DFT results

tetragonal NiCoP (P4/nmm, #129) by LDA (VWN) -> density of states within about 0.2 eV of the Fermi energy 0.245 states/eV per atom
zircon-type LuPO4 (I41/amd), at 16 GPa by hybrid DFT (HSE06) -> computed VBM–CBM gap 8.69 eV [experimental value: LuPO4 (I41/amd) at ambient pressure: optical gap 8.6 eV (host exciton creation energy)]
PbSnSe2 (Pmmn) by DFT (r2SCAN) (remark: without LO-TO splitting) -> highest Γ-point phonon frequency 139 cm-1
Hg3ZnS2Se2 (Cmm2) by Stillinger-Weber (force field) (remark: without LO-TO splitting) -> highest Γ-point phonon frequency 400 cm-1
orthorhombic ordered Ta0.25Nb0.75Mo (Pmmm, #47) by SCAN+rVV10 -> atomic volume 16.5 A^3/atom
tetragonal InAl2Co5 (I4/mmm, #139) by hybrid DFT (HSE06) (remark: doubtful) -> atomic volume 13.4 A^3/atom
tetragonal ordered LiMg0.5Hg0.5Bi (P-4m2, #115) by LC-ωPBE -> computed VBM–CBM gap 3.07 eV
inverse Heusler CoTi2Ge by DFT (LDA) -> atomic volume 13.2 A^3/atom
cubic antiperovskite Mg3NSb by PBEsol0 -> computed minimum vertical band gap 2.241 eV [experimental value: Mg3NSb (Pm-3m): smallest direct gap 1.3 eV (film, 295 K, optical absorption onset)]
hexagonal scandium antimonide (P63/mmc, #194), at 0.5 GPa by DFT (PBEsol) -> atomic volume 24.8 A^3/atom [experimental value: ScSb (Fm-3m) at ambient pressure: volume 24.87 Å³/atom (diffraction)]
tetragonal RuRhTa2 (P4/mmm, #123) by PET-OMat-S (machine-learned potential) -> lowest zone-center optical phonon frequency (negative if imaginary) 82.01 cm-1
tetragonal PdBaSiGe2 (I4mm, #107) by DFT (r2SCAN) -> density of states within about 0.2 eV of the Fermi energy 0.378 states/eV per atom
monoclinic LaGdON (P2/m, #10) by SevenNet-l3i5 (machine-learned potential) -> modulus of rigidity (Hill average) 61.82 GPa, isotropic Young's modulus in the Voigt–Reuss–Hill (VRH) scheme 163.4 GPa, highest Γ-point phonon frequency of the simulation cell 419.1 cm-1, isotropic Poisson ratio (VRH) 0.322, polycrystalline longitudinal elastic wave velocity vl 5.324 km s⁻¹, speed of sound (shear waves, polycrystal) 2.730 km s⁻¹
SnGe3C8 (P3m1) by DFT (PBEsol) -> lowest zone-center optical phonon frequency (negative if imaginary) 66.39 cm-1
TiZr5N6 (P4/mmm) by PET-OMat-S (machine-learned potential) -> atomic volume 11.8 A^3/atom
Mg2Zn4S3Te3 (P3m1) by DFT (PBEsol) -> elastic constant C13 33.94 GPa, elastic constant C33 100.4 GPa, elastic constant C44 14.54 GPa, isotropic Poisson ratio (VRH) 0.334, polycrystalline longitudinal elastic wave velocity vl 4.271 km s⁻¹, speed of sound (shear waves, polycrystal) 2.135 km s⁻¹
trigonal AlGaTlP3 (P3m1, #156) by SCAN+rVV10 -> ΔHf -0.29 eV atom⁻¹
hexagonal Al3Rh (P63/mmc, #194) by PET-OMat-S (machine-learned potential) -> lowest zone-center optical phonon frequency (negative if imaginary) 80.36 cm-1
rhombohedral RhTa3Hf2 (R-3m, #166) by DFT (PBEsol) -> basal-plane resistivity scaling figure of merit (ρ0λ) 24.12 10⁻¹⁶ Ω m², (ρλ)_c 14.86 10⁻¹⁶ Ω m², isotropic Poisson ratio (VRH) 0.318, polycrystalline longitudinal elastic wave velocity vl 4.411 km s⁻¹, speed of sound (shear waves, polycrystal) 2.279 km s⁻¹, θD from elastic constants 286.9 K
Sr2Fe2OS2Cl2 (I4/mmm), +1% uniaxial strain along [001] by MACE-MPA-0 (machine-learned potential) (remark: without LO-TO splitting) -> highest Γ-point phonon frequency 287 cm-1
rhombohedral InTi2N (R-3m, #166) by MACE-MPA-0 (machine-learned potential) -> ΔHf -1.10 eV atom⁻¹
orthorhombic Hg2MgTe3 (Imm2, #44) by DFT (r2SCAN) -> ΔHf -0.47 eV atom⁻¹
orthorhombic AlWNb (Fmm2, #42) by hybrid DFT (HSE06) -> computed VBM–CBM gap 0.00 eV
BaSrCoNiO6 (F-43m) by PET-OMat-S (machine-learned potential) -> lowest zone-center optical phonon frequency (negative if imaginary) 92.77 cm-1